Calculated properties

crystal; symmetry; case; theory; remark; result; observed
chalcopyrite copper gallium sulfide; -; -; r²SCAN; -; "average linear thermal expansion coefficient at 100 K 4.2 10⁻⁶/K; average linear thermal expansion coefficient at 200 K 8.0 10⁻⁶/K; average linear thermal expansion coefficient at 300 K 9.4 10⁻⁶/K; average linear thermal expansion coefficient at 400 K 10.0 10⁻⁶/K; average linear thermal expansion coefficient at 500 K 10.2 10⁻⁶/K; average linear thermal expansion coefficient at 700 K 10.5 10⁻⁶/K"; linear thermal expansion coefficient = 7.7 10⁻⁶/K
CdIn2GeAs4; I-42m; holes; HSE06+SOC; -; "Seebeck coefficient at 600 K and a carrier concentration of 1e+18 cm⁻³ 502 μV/K; Seebeck coefficient at 600 K and a carrier concentration of 1e+19 cm⁻³ 341 μV/K; Seebeck coefficient at 600 K and a carrier concentration of 1e+20 cm⁻³ 176 μV/K; Seebeck coefficient at 600 K and a carrier concentration of 1e+21 cm⁻³ 73 μV/K"; -
AgCeGe; P63mc; evaluated at temperature T = 300 K; r²SCAN; -; "cubic anharmonic force as a percentage of the harmonic force at classical thermal displacements 18; Γ_4ph as a percentage of Γ_total for heat-carrying phonons 9; coherence contribution to lattice thermal conductivity in percent 3"; -
C2K2Pt; P-3m1; -; r²SCAN+SOC; The undoped crystal's own electrons and holes change the coefficient by 10 μV/K or more up to 10¹⁸ per cm³ at 600 K and up to 10¹⁹ at 900 K, and the second set's often at heavier doping and lower temperature too. Those values hang on the gap, and on giving electrons and holes the same relaxation time. r2SCAN usually makes a gap too narrow. HSE06 gives these bands a gap of 1.32 eV; "Seebeck coefficient S of the undoped material at 600 K -97 μV/K; Seebeck coefficient S of the undoped material at 900 K -52 μV/K"; -
AlB2GaO6; R-3; -; r²SCAN; -; "band center of the strongest IR absorption 1255 cm-1; integrated molar absorption coefficient of the strongest IR band 4702 km/mol; infrared intensity sum 8804 km/mol; largest ωLO among the polar modes 1437 cm-1"; -
α-lithium gallate; R-3m; -; HSE06; -; "ion-clamped dielectric constant 3.38; index of refraction 1.84; optical anisotropy Δn 0.140; electronic zero-frequency reflectivity R(0) 0.087; αe 3.72 Å³ per formula unit"; LiGaO2 (Pna21): electronic permittivity = 3.02 (along c, by spectroscopic ellipsometry), refractive index = 1.7626 (single crystal, at 580 nm, middle principal value)
Ca3N3V; Cmcm; -; r²SCAN; -; total (electronic + ionic) dielectric constant 17.6; -
Ca2B2O5; P21/c; electrons; HSE06+SOC; -; "Seebeck coefficient at 600 K and a carrier concentration of 1e+18 cm⁻³ -501 μV/K; Seebeck coefficient at 600 K and a carrier concentration of 1e+19 cm⁻³ -305 μV/K; Seebeck coefficient at 600 K and a carrier concentration of 1e+20 cm⁻³ -131 μV/K"; -
breyite (calcium metasilicate); P-1; -; r²SCAN; -; "position of the strongest Raman peak 657 cm-1; area percentage of the strongest Raman peak 25; Raman scattering efficiency of the most intense mode 30 ×10⁻⁹ per cm per sr; total Raman scattering efficiency S 120 ×10⁻⁹ per cm per sr; orientationally averaged clamped-ion permittivity 2.80"; -
Ba2In2O6Sr; I4/mmm; -; r²SCAN; -; total (electronic + ionic) dielectric constant 20.9; -
CaF6MgZn; P-31c; valence-band holes; r²SCAN+SOC; The holes are so heavy that they may hop rather than move in bands, which the calculation assumes; "largest ratio of power factor to scattering time at 300 K 6.5 ×10¹⁰ W/(m K² s); largest ratio of power factor to scattering time at 600 K 5.2 ×10¹⁰ W/(m K² s); largest ratio of power factor to scattering time at 900 K 4.0 ×10¹⁰ W/(m K² s)"; -
AsKP2Zn4; R-3m; evaluated at temperature T = 300 K; r²SCAN; -; "cubic anharmonic force as a percentage of the harmonic force at classical thermal displacements 25; Γ_4ph as a percentage of Γ_total for heat-carrying phonons 25; coherence contribution to lattice thermal conductivity in percent 13"; -